First-principles data

NpLi4O5 in I4/m, No. 87
functional: HSE06 hybrid DFT
formation energy: -2.50 eV per atom

Co2TaB2 in C2/m, No. 12
functional: r2SCAN meta-GGA
formation energy: -0.30 eV per atom

ThGa2 in I41/amd
functional: r2SCAN meta-GGA
formation energy: -0.74 eV per atom
experiment: formation enthalpy -165.3 kJ/mol (298.15 K, high-temperature gallium solution calorimetry)

RbIO4 in I4_1/a, No. 88
functional: HSE06 hybrid DFT
formation energy: -0.62 eV per atom

Mn2Nd2BaO7 in I4/mmm, No. 139
functional: r2SCAN meta-GGA
formation energy: -2.97 eV per atom

Gd4Te7 in P2, No. 3
functional: r2SCAN meta-GGA
formation energy: -1.50 eV per atom

In4SbTe3 in I4/mmm, No. 139
functional: r2SCAN+rVV10
formation energy: -0.34 eV per atom

La16Si11Sb in P-4, No. 81
functional: r2SCAN meta-GGA
formation energy: -0.81 eV per atom